## MgLaNi2P2 in P-3m1, -0.5% biaxial strain in the (11-20) plane
HSE results
calculated E_gap: 0.00 eV

## Mg3ZnO2S2 in C2
HSE results
calculated E_gap: 3.49 eV

## HfSnO4 in Cmmm, at 5 GPa
TM results
calculated E_gap: 2.66 eV

## ordered BaSe0.5Te0.5 in R-3m, on the lattice of Pb2SeTe
LDA (VWN) results
calculated E_gap: 0.92 eV

## GeSi2 in I-4m2, +2.4% uniaxial strain along [001]
HSE results
calculated E_gap: 0.99 eV

## Rb2MnI5Br in I4mm
HSE results
calculated E_gap: 0.00 eV

## Cd5HgSe4Te2 in P3m1, +4.5% uniaxial strain along [11-20]
DFT-LDA results
remark: doubtful: the gap is so narrow that the bands may be crossed or inverted
calculated E_gap: 0.12 eV

## K2CdBr2Cl2 in C2/m
DFT-LDA results
calculated E_gap: 2.94 eV

## AgAl4 in R-3m
HISS results
calculated E_gap: 0.00 eV

## NbNiAl2 in Pmmn, on the lattice of NbNiCu2
BLYP results
calculated E_gap: 0.00 eV

## Y6Hg2AlIn3 in I4mm
HSE results
calculated E_gap: 0.00 eV

## RhPt3 in I4/mmm
HSE results
calculated E_gap: 0.00 eV

## ZnPbPAs in R3m
HSE results
calculated E_gap: 0.00 eV

## MgCd3Hg2S6 in P3m1, -0.8% uniaxial strain along [11-20]
HSE results
calculated E_gap: 1.34 eV

## Rb2Ag2TiSe4 in C222
optB88-vdW results
calculated E_gap: 1.38 eV

## Cs2BaZn2Se4 in C2/m
HSE results
calculated E_gap: 2.64 eV

## A-type Y2O3, +0.75% uniaxial strain along [1-100]
HSE results
calculated E_gap: 5.70 eV
lab value: unstrained Y2O3 (bixbyite, Ia-3): band gap = 5.5 eV

## Al2S2Te in I41md, on the lattice of Ga2S2Te
DFT-LDA results
calculated E_gap: 2.49 eV

## RbClF6 in R-3m, on the lattice of RbBrF6
HSE results
calculated E_gap: 4.52 eV

## wakefieldite (YVO4)
HSE results
calculated E_gap: 4.42 eV
lab value: band gap = 3.8 eV (zircon, single crystal, optical absorption and reflectance)

## ZrSiO4 in F-43m, on the lattice of TiSiO4
r2SCANh results
calculated E_gap: 6.30 eV
lab value: unstrained ZrSiO4 (phase not stated): band gap = 6.5 eV

## Ti4AuC2S in P-6m2, on the lattice of V4AuC2S
HSE results
calculated E_gap: 0.00 eV

## half-Heusler TiIrAs in F-43m, -0.5% biaxial strain in the (001) plane
HSE results
calculated E_gap: 1.58 eV

## CdSnS2 in Pmc21, on the lattice of PbSnS2
HSE results
calculated E_gap: 0.00 eV